First-principles data

Q: What does Stillinger-Weber (force field) give for wurtzite zinc selenide (No. 186)?
A: The V/N is 22.8 Å³ per atom.
In experiments on it, the volume is 22.39 Å³/atom (diffraction).